Calculated properties

[hybrid DFT (HSE06)] KDyZnO3 (Cmcm): V/N = 16.5 Å³ per atom
[optB86b-vdW] tsumoite (bismuth monotelluride): V/N = 34.7 Å³ per atom; vs experiment: volume 33.94 Å³/atom (diffraction)
[DFT (r2SCAN)] CaGe2MnRu (I-4m2): V/N = 17.9 Å³ per atom
[r2SCAN+D4] ordered LaSe1.75S0.25 (P1): V/N = 25.6 Å³ per atom
[r2SCAN+rVV10] BiGeTe3 (P-31m): V/N = 34.2 Å³ per atom
[r2SCAN+rVV10] Sr3Ga2As4 (C2/c): V/N = 26.7 Å³ per atom
[DFT (r2SCAN)] Au4Pd7Y (P-1): V/N = 16.5 Å³ per atom
[DFT (r2SCAN)] Cu2ZnSnS4 (CZTS) (Pmn21): V/N = 19.8 Å³ per atom; vs experiment: Cu2ZnSnS4 (I-4): volume 20.02 Å³/atom (293 K, diffraction)